Sc2TiPd3 in Cmmm was studied in HSE06, where its volume equals 17.4 Å³/atom.
Within r2SCAN, W3As4 in I4/mmm is found to have a volume of 16.2 Å³/atom.
FrLi3S2 in P-3m1 (biaxial ε_∥ = +1%, (10-10) plane) was studied in PBEsol, where its volume equals 32.5 Å³/atom.
Within LDA, PtGe2 in Fm-3m is found to have a volume of 17.6 Å³/atom. Measurements on PtGe2 (Pnnm) find a volume of 17.39 Å³/atom (diffraction).
MgHfN2 in R-3m was studied in r2SCAN, where its volume equals 11.2 Å³/atom.
TaNbRu3 in Cmcm was studied in PBEsol, where its volume equals 15.3 Å³/atom.
ordered In0.75Al0.25P in I-42m was studied in PET-OMAD-S (machine-learned potential), where its volume equals 24.0 Å³/atom.
Within BEEF-vdW, K2Pt3Se4 in Fmmm is found to have a volume of 27.7 Å³/atom.
Within LDA, Mg2Sc6O in Fm-3m is found to have a volume of 19.4 Å³/atom.
RbAlBr5Cl in P1 was studied in PBEsol, where its volume equals 37.2 Å³/atom.
Within PBEsol+D3(BJ), SrSnSO6 in P312 is found to have a volume of 12.6 Å³/atom.
Al2NP in Pmc2_1 (-1.5% [010] uniaxial strain) was studied in SevenNet-l3i5+D3(BJ) (machine-learned potential), where its volume equals 14.1 Å³/atom.